{"formula": "PbFBr", "sg": "P4/nmm", "xc": "DFT-PBEsol", "V/N [Å³ per atom]": 21.6, "experiment": "volume 22.10 Å³/atom (diffraction)"}
{"formula": "Se3Sn2Te", "sg": "C2/m", "xc": "r2SCAN+D3(BJ)", "D(E) averaged from about 0.4 eV below to about 0.4 eV above E_F [states/eV per atom]": 0.184}
{"formula": "Ga2Zr3", "sg": "P4/mbm", "case": "(100) surface, 14.5 Å thick layer", "xc": "DFT-PBEsol", "D(E) averaged from about 0.2 eV below to about 0.2 eV above E_F [states/eV per atom]": 1.205}
{"formula": "Mo2Se3Te", "sg": "Pmc21", "case": "freestanding sheet, 1L nanosheet", "xc": "PET-MAD-S 1.6+D3(BJ) (machine-learned potential)", "cleavage energy E_cl [J/m²]": 0.43}
{"formula": "copper silver sulfide (AgCuS)", "sg": "Cmcm", "case": "(100) surface, 5.8 Å thick layer", "xc": "DFT (LDA)", "electron affinity χ [eV]": 4.03}
{"formula": "Si3Sn", "sg": "R3m", "case": "(11-20) surface, 10.2 Å slab, dangling bonds saturated with H", "xc": "DFT (LDA)", "remark": "doubtful: it includes the strain energy of another functional's geometry", "surface energy referenced to the bulk and molecular H2 [J/m²]": 0.068}
{"formula": "BiGeSbTe4", "sg": "Pm", "case": "freestanding sheet, 1L nanosheet", "xc": "DFT-r2SCAN", "remark": "doubtful", "ionization potential (IP) [eV]": 5.35}
{"formula": "In3Ni2", "sg": "P-3m1", "case": "(0001) surface, 10.5 Å thick layer", "xc": "PW91", "calculated band gap [eV]": 0.00}
{"formula": "InGaAlP3", "sg": "Cm", "case": "(010) surface, 4.0 Å film", "xc": "DFT-PBE", "ionization potential (IP) [eV]": 5.68}
{"formula": "rutile-type zirconium(IV) oxide", "xc": "HSE06@PBE", "calculated band gap [eV]": 5.53, "experiment": "ZrO2 (phase not stated): band gap 5.8 eV (indirect)"}
{"formula": "AlAsIn3Sb3", "sg": "Pmmm", "case": "Cd_In (site 2 of 2), doped with 16.7% cadmium", "xc": "revPBE+D3(BJ)", "D(E) averaged from about 0.4 eV below to about 0.4 eV above E_F [states/eV per atom]": 0.479}
{"formula": "Hf3Si8Ta", "sg": "C222", "case": "v_Hf^{0} (next to 2 Hf, 10 Si and 2 Ta), 24-site supercell, all Δμ = 0 relative to the elemental phases", "xc": "DFT (LDA)", "remark": "doubtful: it includes the strain energy of another functional's geometry", "ΔE_f [eV]": 4.38}
{"formula": "tetragonal tungsten silicide", "sg": "I4/mmm", "case": "vanadium substitutional on W, -1.2% biaxial strain in the (001) plane, 1/9 doping", "xc": "DFT-PBEsol", "cell parameter a [Å]": 3.165, "lattice constant c [Å]": 7.842, "average distance from the dopant site to its 10 nearest neighbors [Å]": 2.565, "change in cell volume per atom [%]": -0.143}
{"formula": "HfZrCN", "sg": "R3m", "case": "neutral N vacancy, 28-atom cell, from the pure elements", "xc": "MACE-MPA-0 (machine-learned potential)", "ΔE_f [eV]": 3.49}
{"formula": "MnCoP", "sg": "Pnma", "case": "(010) surface, 5.1 Å film", "xc": "DFT-PBEsol", "remark": "doubtful", "D(E) averaged from about 0.2 eV below to about 0.2 eV above E_F [states/eV per atom]": 0.614, "degree of spin polarisation around E_F [%]": -9.72}
{"formula": "Ge2SbScSe5", "sg": "P3m1", "xc": "rev-vdW-DF2", "calculated band gap [eV]": 0.59}
{"formula": "Ba2MnO3", "sg": "C2/c", "case": "v_Mn^{0}, 24-atom supercell", "xc": "DFT-PBE", "remark": "not the ground state", "total spin magnetic moment of the cell [Bohr magnetons]": 13, "maximum local spin moment [Bohr magnetons]": 3.486}
{"formula": "ferric antimonate (FeSbO4)", "sg": "Cmmm", "xc": "DFT-r2SCAN", "maximum local spin moment [Bohr magnetons]": 3.931}
{"formula": "CdO4SiZn", "sg": "I212121", "case": "Zn_Si^{0}, 28-atom supercell", "xc": "DFT-PBE", "calculated widest DOS gap near the Fermi level E_F [eV]": 1.857, "calculated highest occupied to lowest unoccupied eigenvalue gap [eV]": 0.021}
{"formula": "barium lead oxide (BaPbO3)", "sg": "Imma", "xc": "DFT-r2SCAN", "compression modulus [GPa]": 117}
{"formula": "As2GeK2", "sg": "Ibam", "xc": "DFT-r2SCAN", "cell parameter a [Å]": 7.020, "lattice parameter b [Å]": 13.39, "lattice constant c [Å]": 6.569, "experiment": "a = 7.028, b = 13.292, c = 6.548 Å (diffraction, on the paper's own axes)"}
{"formula": "HfTi2NbO8", "sg": "C222", "xc": "DFT-PBE", "V/N [Å³ per atom]": 12.8}
{"formula": "C5Ta4W", "sg": "Immm", "case": "(010) surface, 6.6 Å thick layer", "xc": "DFT-PBEsol", "mean NN distance [Å]": 2.135, "height difference between the highest and lowest nuclei in the film [Å]": 4.613, "closest atom–atom distance [Å]": 1.998}
{"formula": "Al3GaN3P", "sg": "P3m1", "case": "(11-20) surface, 6.6 Å thick layer", "xc": "DFT-PBE", "surface formation energy [J/m²]": 0.86}
{"formula": "ScAuSi", "sg": "P-6m2", "case": "(11-20) surface, 8.4 Å film", "xc": "PET-OMAD-S (machine-learned potential)", "surface formation energy [J/m²]": 1.54}
{"formula": "dibismuth tritelluride (Bi2Te3)", "sg": "R-3m", "case": "freestanding sheet, 1L nanosheet", "xc": "DFT-PBE", "ionization potential (IP) [eV]": 5.37, "experiment": "Bi2Te3 (R-3m): ionisation energy 5.3 eV (photoemission threshold)"}
{"formula": "kochkarite (Bi4PbTe7)", "sg": "P-3m1", "case": "Pb_Bi^{0} (site 1 of 2), 36-site supercell, all Δμ = 0 relative to the elemental phases", "xc": "PBE+D3(BJ)", "ΔE_f [eV]": 0.27}
{"formula": "PdPtW", "sg": "Imm2", "case": "(100) surface, 5.5 Å thick layer", "xc": "EAM (force field)", "surface formation energy [J/m²]": 2.27}
{"formula": "Hf2O8TiZr", "sg": "I-42m", "case": "v_O^{0} (4-fold site), 24-site supercell, all Δμ = 0 relative to the elemental phases", "xc": "DFT-PBEsol", "ΔE_f [eV]": 5.72}
{"formula": "Ca3S2Se", "sg": "P-6m2", "xc": "DFT-PBEsol", "lowest zone-center optical phonon frequency (negative if imaginary) [cm-1]": 104.9}
{"formula": "CoFe3NiPd", "sg": "Amm2", "case": "(010) surface, 5.6 Å thick layer", "xc": "EAM (force field)", "surface formation energy [J/m²]": 1.72}
{"formula": "Al2C2Ta3Ti", "sg": "P3m1", "xc": "DFT-r2SCAN", "D(E) averaged from about 0.4 eV below to about 0.4 eV above E_F [states/eV per atom]": 0.311}